[PET-OMat-S (machine-learned potential)] ordered AlP0.8As0.2 in I-4m2, P = 3 GPa: atomic volume = 20.6 Å^3/atom
[DFT-PBEsol] half-Heusler NbIrGe in F-43m, uniaxially strained by -1.5% along [111]: atomic volume = 17.5 Å^3/atom; vs experiment: unstrained NbIrGe (Pnma): volume = 15.52 Å³/atom (diffraction)
[vdW-DF2] monoclinic Ga2O3: atomic volume = 11.6 Å^3/atom; vs experiment: volume = 10.44 Å³/atom (273 K, diffraction)
[r2SCAN+D3(BJ)] TiNb3S8 in C2/m: atomic volume = 19.3 Å^3/atom
[DFT-r2SCAN] Hf4AgCu in P4/mmm: atomic volume = 19.5 Å^3/atom
[AM05] SnSi2Ge3 in P3m1, -1% (0001) biaxial strain: atomic volume = 23.5 Å^3/atom
[DFT-HSE06] LaPdAs in I41md: atomic volume = 22.6 Å^3/atom
[DFT-PBEsol] Sn6Si3Ge in R3m: atomic volume = 28.8 Å^3/atom
[r2SCAN+rVV10] RuRh2Pt in I-4m2: atomic volume = 14.0 Å^3/atom
[DFT-PBEsol] Hg2ZnCd3Se6 in P1: atomic volume = 27.3 Å^3/atom
[vdW-DF3-opt1] HfZrMoAu in P4mm: atomic volume = 18.5 Å^3/atom
[optB88-vdW] ZrCuAl2 in P4/mmm: atomic volume = 16.6 Å^3/atom
[PET-OMat-S (machine-learned potential)] Ag4TeS7 in P1: atomic volume = 24.1 Å^3/atom
[r2SCAN+D3(BJ)] HfSnSSe3 in P3m1, at 1 GPa: atomic volume = 24.1 Å^3/atom
[PET-OMAD-S (machine-learned potential)] In4Ga3Sb7 in R3m: atomic volume = 32.0 Å^3/atom
[PET-MAD-S 1.6+D3(BJ) (machine-learned potential)] Hg2AsI2 in P-1: atomic volume = 33.2 Å^3/atom